Cu4ZnCdGe2S2Se6 [Cm], at 4.5 GPa by DFT-HSE06 => computed band-gap energy 1.3 eV
rhombohedral Ag₂TeCl₆ [R3̄], (112̄0) in-plane biaxial strain of +0.5% by LC-ωPBE => computed band-gap energy 8.1 eV
MoCr4Al [F-43m], -0.75% uniaxial strain along [110] by PBEsol+DMFT => computed band-gap energy 0.0 eV
Fe2Co3Pt [P-3m1] by PET-OMat-S (machine-learned potential) => bulk elastic modulus 181 GPa
monoclinic C₅H₈F₄N₂O [C2/c] by r2SCAN+D3(BJ) (remark: without LO-TO splitting) => highest optical phonon frequency at Γ 3116 cm-1
orthorhombic PbHgSe₂ [Pmc2₁] by DFT-PBEsol => CBM effective mass 0.45 m₀
monoclinic ordered Mg₀.₅Zn₀.₅O [Cm], (001) in-plane biaxial strain of +1.6% by HSE06@PBE => computed Eg (direct) 3.611 eV; vs lab value: Mg0.5Zn0.5O (alloy, P63mc): band gap 4.5 eV (film)
tetragonal Ir₈Ni [I4/mmm], ε_[100] = +1.5%, uniaxial by DFT-r2SCAN => cell parameter along the c axis 3.795 angstrom, density 21.07 g/cc, mean NN distance 2.688 angstrom, minimum first-shell distance around Ni 2.682 angstrom, maximum first-shell Ni–neighbour separation r_max 2.744 angstrom, mean ε_trans -0.374 %
rhombohedral ordered Si₀.₂Ge₀.₈ [R3̄m] by mBJ => harmonic average of the effective mass of holes over crystal directions 0.130 m₀
hexagonal Sr₂PtCu [P6₃/mmc], (0001) in-plane biaxial strain of +1.5% by DFT-r2SCAN => computed band-gap energy 0.0 eV
Lu2S2Te [P-3m1] by DFT-r2SCAN => V/N 25 Å³ per atom
K3TeO3F3 [R3] by DFT-PBEsol => CBM effective mass 0.77 m₀
Au5Al [P4/mmm], +1.6% biaxial strain in the (001) plane by optB88-vdW (remark: doubtful) => E_strain 2.828 meV per atom
CaRh3Ge2 [P6/mmm], -2% uniaxial strain along [0001] by DFT-r2SCAN => mean ε_trans 0.769 %
orthorhombic Ti₅NbFe₆ [Immm] by DFT-PBEsol => magnetic moment 0.0 μ_B/atom
trigonal GeSi₂ [P3̄m1], under biaxial strain of +2.4% in the (0001) plane, other dimensions fixed by SevenNet-0 (machine-learned potential) => E_strain 12.75 meV per atom, mean biaxial stress (tension positive) 3.736 GPa
rhombohedral ordered In₀.₄Al₀.₆P [R3m], under biaxial strain of +2% in the (0001) plane, other dimensions fixed by DFT (LDA) => CBM effective mass 0.36 m₀
cubic K₄Ta₃NbO₁₂ [Im3̄m], (111) in-plane biaxial strain of -1% by HSE12 => computed band-gap energy 3.8 eV
tetragonal Na₃MnCl₅ [I4/mcm] by DFT-PBEsol => computed band-gap energy 2.3 eV
guanajuatite (bismuth triselenide), under biaxial strain of +1.5% in the (001) plane, other dimensions fixed by evGW0@r2SCAN (remark: doubtful: the step to a band edge, which was taken from another method's bands, may not hold here) => computed band-gap energy 1.4 eV; vs lab value: unstrained Bi2Se3 (tetradymite type, R-3m): band gap 0.28 eV
tetragonal Ti₇Mo [P4/mmm] by AM05 => V/N 17 Å³ per atom
orthorhombic AuRhGeS₄ [Imma], (100) in-plane biaxial strain of -2.25% by DFT-HSE06 => maximum first-shell Au–neighbour separation r_max 2.438 angstrom, lattice strain perpendicular to the (100) planes 1.985 %
TaNiGa2 [P4/mmm] by DFT-HSE06 (remark: doubtful) => mean Fermi velocity ⟨vF⟩ 6.614 10⁵ m/s
rhombohedral Na₂ZrSeO₆ [R3̄] by DFT-PBEsol (remark: without LO-TO splitting) => highest optical phonon frequency at Γ 834 cm-1
rhombohedral GaSiSbN₄ [R3] by DFT-HSE06 => CBM effective mass 0.35 m₀
orthorhombic PbSiGe₂ [Amm2], +1.6% uniaxial deformation along [100], cell otherwise fixed by DFT-r2SCAN => electronic density of states near the Fermi level (within about 0.2 eV) 0.057 states/eV per atom, E_strain 2.072 meV per atom, uniaxial normal stress (compression negative) 1.673 GPa
monoclinic BaCaAl₄O₈ [Pm], (100) in-plane biaxial strain of -0.75% by rigid-ion Morse (force field) => V/N 11 Å³ per atom
rhombohedral Hf₅Ti₂N₃ [R3̄m] by PET-OMat-S (machine-learned potential) => lowest Γ-point phonon frequency excluding acoustic modes (imaginary reported as negative) 35.38 cm-1
orthorhombic Sc₈AsP₅Se₂ [Immm] by DFT-HSE06 => electronic density of states near the Fermi level (within about 0.4 eV) 0.206 states/eV per atom
trigonal Sn₈SiC₇ [P3m1], under an applied pressure of 2 GPa by rev-vdW-DF2 => V/N 17 Å³ per atom
trigonal Y₂H₂BrI₃ [P3̄m1], 20% unlike-species pairs, P3̄m1 ordering by rev-vdW-DF2 => enthalpy of formation -1.5 eV per atom
hexagonal niobium monoselenide [P6₃/mmc], in the NbS lattice by r2SCAN+rVV10 => electronic density of states near the Fermi level (within about 0.2 eV) 0.591 states/eV per atom, mean Fermi velocity ⟨vF⟩ 5.642 10⁵ m/s